{"compound": "double perovskite Ba₂LuSbO₆", "method": "r²SCAN", "Fröhlich coupling α of the electrons": 1.93, "binding of the electrons' large polaron [meV]": 112.4, "Fröhlich coupling α of the holes": 5.06, "binding of the holes' large polaron [meV]": 308.9, "electronic permittivity behind the polarons": 4.03, "static permittivity behind the polarons": 20.3}
{"compound": "TiNb₈Ga", "space_group": "R3m", "method": "anisotropic Eliashberg theory in r²SCAN", "superconducting temperature by anisotropic Eliashberg theory in r2SCAN [K]": 10.5}
{"compound": "CsAlO₂", "space_group": "Fd3̄m", "measured": "volume 16.60 Å³/atom (diffraction)", "method": "r²SCAN", "volume [Å³/atom]": 16.8}
{"compound": "LaCu₅PO", "space_group": "I4/mmm", "method": "r²SCAN+rVV10", "spin polarisation of the current, negative for the minority spin [%]": 0.0, "root-mean-square Fermi velocity [10⁵ m/s]": 6.56, "lowest plasma frequency of any direction [eV]": 0.51, "resistivity times mean free path [10⁻¹⁶ Ω m²]": 21.7, "resistivity times mean free path, along the best axis [10⁻¹⁶ Ω m²]": 14.7, "resistivity times mean free path, along the worst axis [10⁻¹⁶ Ω m²]": 564.3}
{"compound": "KTaN₂", "space_group": "Cm", "method": "r²SCAN", "density [g/cm³]": 7.46, "energy above competing phases [meV/atom]": 100, "cohesive energy [eV/atom]": 5.62}
{"compound": "magnesite (MgCO₃)", "measured": "size of the birefringence 0.191 (magnesite, at 589 nm, uniaxial negative), refractive index 1.634 (calcite type, geometric mean of ordinary (twice) and extraordinary indices)", "method": "HSE06, of the electrons alone, at long wavelengths", "birefringence": 0.171, "refractive index": 1.616}
{"compound": "Hg₂GeS₄", "space_group": "P4̄2m", "method": "HSE", "calculated band gap [eV]": 1.91}
{"compound": "CrP2", "space_group": "Cmc21", "method": "r²SCAN", "highest vibration at Γ, without the longitudinal shift [cm⁻¹]": 542, "lowest optical vibration [cm⁻¹]": 242, "root-mean-square frequency of the vibrations [cm⁻¹]": 327}
{"compound": "SrPd2H2", "space_group": "P6/mmm", "method": "r²SCAN", "net magnetic moment [μB/atom]": 0.00}
{"compound": "γ''-NbNi₃", "system": "compare: structure", "measured": "volume 12.14 Å³/atom (diffraction); NbNi3 (Pmmn): formation enthalpy -130 kJ/mol (give or take 0.049, by calorimetry)", "method": "RPBE", "volume in RPBE [Å³ per atom]": 12.69, "formation energy in RPBE [eV per atom]": -0.293}
{"compound": "NO₂Cl", "space_group": "P2₁", "method": "r²SCAN+rVV10", "net magnetic moment [μB/atom]": 0.00}
{"compound": "Nb₃Hg", "space_group": "Pm3̄n", "method": "r²SCAN", "volume [Å³/atom]": 18.4}